La2Rh7 (P63/mmc): calculated and measured properties

Volume
- calculated, r2SCAN meta-GGA: 17.81 Å³/atom
- measured: 17.63 Å³/atom (diffraction)